## C2H6Zn (space group #14)
HSE06+D3 results
lattice constant b: 6.827 Å
ρ_calc: 1.768 g/cc
avg. NN distance r_NN: 1.187 Å
β angle of the conventional unit cell: 119.4 degrees
shortest Zn–neighbor distance in the first coordination shell: 1.936 Å
longest Zn–X distance (X = first-shell neighbor): 1.936 Å
experiment: b = 7.497 Å (single crystal, 150 K, single-crystal X-ray diffraction, on the paper's own axes)

## C24H10F24N10Rh2 (space group #2), at 0.5 GPa
rVV10 results
remark: doubtful
lattice constant b: 9.135 Å
experiment: C24H10F24N10Rh2 (P-1): a = 9.359, b = 9.434, c = 10.913 Å (100 K, X-ray diffraction, on the paper's own axes)

## C10H24P2O4 (space group #12)
r2SCAN+D3(BJ) results
lattice constant b: 8.569 Å
ρ_calc: 1.210 g/cc
avg. NN distance r_NN: 1.204 Å
β angle of the conventional unit cell: 118.6 degrees
shortest H–neighbor distance in the first coordination shell: 1.090 Å
longest H–X distance (X = first-shell neighbor): 1.432 Å

## C18H14O2S2 (space group P-1)
r2SCAN+D3(BJ) results
lattice constant b: 9.832 Å
c: 10.66 Å
ρ_calc: 1.476 g/cc
avg. NN distance r_NN: 1.166 Å
shortest H–neighbor distance in the first coordination shell: 1.082 Å
longest H–X distance (X = first-shell neighbor): 1.112 Å

## CBr2OS (space group #14)
rVV10 results
remark: doubtful
lattice constant b: 10.65 Å

## C16H22O8 (space group P-1)
r2SCAN+D3(BJ) results
lattice constant b: 7.509 Å
c: 9.187 Å
ρ_calc: 1.370 g/cc
avg. NN distance r_NN: 1.143 Å
shortest O–neighbor distance in the first coordination shell: 1.208 Å
longest O–X distance (X = first-shell neighbor): 1.459 Å
experiment: a = 7.752, b = 9.354, c = 6.814 Å (293 K, X-ray diffraction, on the paper's own axes)

## C18H16N4O2 (space group P-1)
r2SCAN+D3(BJ) results
remark: doubtful
lattice constant b: 7.116 Å
experiment: a = 5.416, b = 7.29, c = 10.426 Å (single crystal, 293 K, single-crystal X-ray diffraction, on the paper's own axes)

## C12H30I4N2 (space group C2/m)
r2SCAN results
remark: doubtful: two programs disagree under PBEsol
lattice constant b: 7.537 Å
c: 5.952 Å
experiment: a = 25.963, b = 7.559, c = 5.826 Å (single crystal, 295 K, single-crystal X-ray diffraction, on the paper's own axes)

## copper difluoride (space group #64)
r2SCAN+D3(BJ) results
remark: not the ground state; doubtful
lattice constant b: 5.567 Å

## copper monoxide (space group #64)
r2SCAN results
remark: doubtful
lattice constant b: 5.407 Å

## TlGaMn4 (space group #65)
r2SCAN results
remark: doubtful
lattice constant b: 10.45 Å

## C4H10F4GeS2 (space group #14), at 1.5 GPa
r2SCAN+D3(BJ) results
remark: doubtful: two programs disagree under rVV10
lattice constant b: 10.99 Å
relative volume change: -6.907 %
experiment: C4H10F4GeS2 (P21/c): a = 7.115, b = 11.182 Å (single crystal, 120 K, single-crystal X-ray diffraction, on the paper's own axes)

## C8H10N2 (space group #14)
r2SCAN+D3(BJ) results
remark: doubtful: two programs disagree under rVV10
lattice constant b: 6.750 Å

## CH4N2Te (space group #18), at 0.5 GPa
r2SCAN+D3(BJ) results
lattice constant b: 8.003 Å
c: 6.072 Å
ρ_calc: 2.694 g/cc
avg. NN distance r_NN: 1.188 Å
mean first-shell distance ⟨R⟩ for the Te site: 2.077 Å

## ZnAl5Sr4 (space group #38)
r2SCAN results
remark: doubtful: two programs disagree under PBEsol
lattice constant b: 4.554 Å
average of the 3 shortest interatomic distances from the Zn site: 2.603 Å

## potassium cyanide (space group #9), at 1 GPa
PBEsol results
remark: doubtful
lattice constant b: 4.444 Å
c: 8.325 Å

## mercury(I) azide (space group #14), at 2 GPa
HSE06+D3 results
remark: doubtful: two programs disagree under rev-vdW-DF2
lattice constant b: 12.38 Å
shortest Hg–neighbor distance in the first coordination shell: 2.174 Å
longest Hg–X distance (X = first-shell neighbor): 2.174 Å
experiment: HgN3 (P21/c): b = 12.591 Å (diffraction, on the paper's own axes)

## C2H6Hg (space group #14), at 0.5 GPa
r2SCAN+D3(BJ) results
remark: doubtful
lattice constant b: 7.587 Å
c: 7.135 Å

## C3H20Cl2N2O5Pt (space group #2)
r2SCAN+D3(BJ) results
remark: doubtful: two programs disagree under rVV10
lattice constant b: 7.661 Å
experiment: a = 6.197, b = 8.163, c = 12.978 Å (single crystal, 150 K, single-crystal X-ray diffraction, on the paper's own axes)

## Pb4Rh6NbTi (space group #65)
r2SCAN results
remark: doubtful
lattice constant b: 19.38 Å

## In3Ni5 (space group #65), +1.6% isotropic strain within the (010) plane
r2SCAN results
lattice constant b: 7.852 Å
c: 4.050 Å
ρ_calc: 9.397 g/cc
avg. NN distance r_NN: 2.602 Å
shortest Ni–neighbor distance in the first coordination shell: 2.572 Å
longest Ni–X distance (X = first-shell neighbor): 2.824 Å

## elemental nitrogen (space group #20)
HSE06+D3 results
lattice constant b: 6.232 Å
ρ_calc: 1.098 g/cc
avg. NN distance r_NN: 1.102 Å
shortest N–neighbor distance in the first coordination shell: 1.102 Å
longest N–X distance (X = first-shell neighbor): 1.102 Å
experiment: N2 (face-centred cubic, Pa-3): density = 1.026 g/cm³ (single crystal)

## silicon monotelluride (space group #36)
r2SCAN+rVV10 results
remark: doubtful: two programs disagree under rev-vdW-DF2
lattice constant b: 14.72 Å

## Pb4Sn3S6Se (space group Cm), +1% uniaxial strain along [010]
HSE06 results
lattice constant b: 4.229 Å
ρ_calc: 6.521 g/cc
avg. NN distance r_NN: 2.796 Å

## FeC4O4 (space group Ibam), +2% uniaxial strain along [100]
r2SCAN+rVV10 results
remark: doubtful: two programs disagree under rev-vdW-DF2
lattice constant b: 13.55 Å

## ε-bismuth sesquioxide
r2SCAN results
lattice constant b: 12.69 Å
c: 5.603 Å
ρ_calc: 8.557 g/cc
avg. NN distance r_NN: 2.118 Å
shortest Bi–neighbor distance in the first coordination shell: 2.099 Å
longest Bi–X distance (X = first-shell neighbor): 2.558 Å
experiment: a = 4.955, b = 12.73, c = 5.585 Å (293 K, diffraction, on the paper's own axes); Bi2O3 (bismite, P21/c): density = 9200 kg/m³, or 9.2 g/cm³ (298 K)

## Mn2ZrCSi (space group Cmcm), spins ferromagnetic
r2SCAN results
remark: doubtful
lattice constant b: 10.60 Å

## KSiO2H (space group #63)
r2SCAN results
remark: doubtful
lattice constant b: 9.445 Å

## C7H8Se (space group #4), at 1 GPa
r2SCAN+D3(BJ) results
lattice constant b: 4.734 Å
c: 12.30 Å
ρ_calc: 1.821 g/cc
avg. NN distance r_NN: 1.152 Å
shortest H–neighbor distance in the first coordination shell: 1.080 Å
longest H–X distance (X = first-shell neighbor): 1.475 Å

## H3S2 (space group #1)
rev-vdW-DF2 results
lattice constant b: 5.697 Å
c: 6.926 Å
ρ_calc: 1.506 g/cc
avg. NN distance r_NN: 1.363 Å

## Ba2SOCl2 (space group #5)
HSE06+D3 results
remark: doubtful: two programs disagree under rev-vdW-DF2
lattice constant b: 5.166 Å
mean first-shell distance ⟨R⟩ for the Ba site: 2.617 Å

## Al4N2AsSb (space group Pmm2), -2% biaxial strain in the (100) plane
r2SCAN results
lattice constant b: 7.169 Å
c: 5.285 Å